{"formula": "ordered ReS1.5Se0.5", "case": "atomically thin sheet, on the lattice of W2S3Se", "xc": "PBE", "density of states within about 0.2 eV of the Fermi energy [states/eV per atom]": 0.360}
{"formula": "CuSrP", "sg": "P6_3/mmc", "xc": "MACE-MPA-0 (machine-learned potential)", "formation energy [eV/atom]": -0.8}
{"formula": "Rb3PdFeO4", "sg": "Cmcm", "xc": "r2SCAN", "total magnetic moment per atom [μB/atom]": 0.0}
{"formula": "Li2CaGeO4", "sg": "I-42m", "case": "-0.5% biaxial strain in the (001) plane", "xc": "SevenNet-l3i5 (machine-learned potential)", "volume per atom [Å^3/atom]": 11, "observed": "unstrained Li2CaGeO4 (I-42m): volume = 10.89 Å³/atom (diffraction)"}
{"formula": "Nb2W", "sg": "P-3m1", "case": "+1% biaxial strain in the (0001) plane", "xc": "PBEsol", "volume per atom [Å^3/atom]": 17}
{"formula": "ordered Ge0.1Si0.9", "sg": "I-4", "xc": "MACE-MPA-0 (machine-learned potential)", "lowest optical phonon frequency at Γ (imaginary shown as negative) [cm⁻¹]": 147.4}
{"formula": "Sn2AuPd5", "sg": "Amm2", "case": "at 12 GPa", "xc": "WC+SOC", "density of states within about 0.2 eV of the Fermi energy [states/eV per atom]": 0.342}
{"formula": "AgBiTeCl2", "sg": "Cmcm", "xc": "r2SCAN+rVV10", "remark": "doubtful: it includes the strain energy of another functional's geometry", "formation energy [eV/atom]": -0.7}